First-principles data

When MnHg5Se2Te4 (P3m1) is calculated with MACE-MPA-0 (machine-learned potential) (remark: not the ground state; without LO-TO splitting), the ω_max(Γ) is 175 1/cm. We ran DFT-PBEsol on sodium disulfide (C2/m) (remark: without LO-TO splitting) and found that its ω_max(Γ) is 470 1/cm. In experiments on NaS (P63/mmc), the highest zone-centre phonon is 450 cm⁻¹ (powder, Raman). When Zn2MgAl2 (I4/mmm) is calculated with DFT-PBEsol (remark: without LO-TO splitting), the ω_max(Γ) is 326 1/cm. We ran DFT-r2SCAN on antifluorite Rb2Te (Fm-3m) (remark: without LO-TO splitting) and found that its ω_max(Γ) is 83 1/cm. When AuCuPd2 (P4/mmm) is calculated with PET-OMat-S (machine-learned potential) (remark: without LO-TO splitting), the ω_max(Γ) is 213 1/cm. We ran DFT-HSE06 on InAl5AsSb5 (P3m1) (+3% biaxial strain in the (11-20) plane, other dimensions held) (remark: without LO-TO splitting) and found that its ω_max(Γ) is 337 1/cm. When Sn2PtEuSi (I4mm) is calculated with HISS (remark: without LO-TO splitting), the ω_max(Γ) is 374 1/cm. When Mg2CdO3 (P-3m1) (+1.6% biaxial strain in the (10-10) plane) is calculated with DFT-r2SCAN (remark: without LO-TO splitting), the ω_max(Γ) is 591 1/cm. When TaTlK2Se4 (I-42m) ((001) biaxial strain, ε = -3.6%) is calculated with DFT-r2SCAN (remark: without LO-TO splitting), the ω_max(Γ) is 273 1/cm. When Pd7Zn (Fm-3m) is calculated with PET-OMAD-S (machine-learned potential) (remark: without LO-TO splitting), the ω_max(Γ) is 248 1/cm. We ran optPBE-vdW on In6NP4As (P3m1) (0.5 GPa) (remark: without LO-TO splitting) and found that its ω_max(Γ) is 464 1/cm. When AlZn2LiO4 (I-42m) is calculated with DFT-PBEsol (remark: without LO-TO splitting), the ω_max(Γ) is 699 1/cm.